First-principles data

## norsethite barium magnesium carbonate (R-3c, #167)
HSE06+D3 results
formation energy: -2.31 eV per atom
measured: formation enthalpy -2351 kJ/mol (298.15 K, temperature dependence of the solubility product)

## antifluorite Li2Se (Fm-3m)
r²SCAN+rVV10 results
formation energy: -1.42 eV per atom
measured: formation enthalpy -401.8 kJ/mol, or -1.388 eV/atom

## LiRaAl4O6N (P63mc)
DFT-r2SCAN results
formation energy: -2.89 eV per atom

## Ir2RhNi (P4mm, #99)
DFT-r2SCAN results
formation energy: 0.02 eV per atom

## TlZrSe2 (P-3m1)
r²SCAN+rVV10 results
formation energy: -1.22 eV per atom

## Ni4CoLa (Cmmm, #65)
DFT-r2SCAN results
formation energy: -0.17 eV per atom
measured: Ni4CoLa (CaCu5 type, P6/mmm): formation enthalpy -147.3 kJ/mol, or -0.2544 eV/atom (298 K)

## SnNa2TeO6 (P-31c, #163)
DFT-r2SCAN results
formation energy: -1.65 eV per atom

## perovskite-type YRh3B (Pm-3m)
r²SCAN+rVV10 results
formation energy: -0.82 eV per atom

## Cu2Ba (P6/mmm, #191)
DFT-r2SCAN results
formation energy: 0.01 eV per atom

## ZnTl3F5 (P-43m, #215)
DFT-r2SCAN results
formation energy: -2.05 eV per atom

## Ni4Co2Ge3 (P63/mcm, #193)
DFT-r2SCAN results
formation energy: -0.17 eV per atom

## Zr2VAs2 (I4/mmm)
r²SCAN+rVV10 results
formation energy: -1.10 eV per atom

## Mn2ThGe2 (I4/mmm, #139)
DFT-r2SCAN results
formation energy: -0.60 eV per atom

## GaRh2Si (P21/m, #11)
DFT-r2SCAN results
formation energy: -0.72 eV per atom

## Hf2Al2Ba4O11 (P63/mmc, #194)
DFT-r2SCAN results
formation energy: -3.41 eV per atom

## Ba2ScO5B (Pnma, #62)
DFT-r2SCAN results
formation energy: -3.21 eV per atom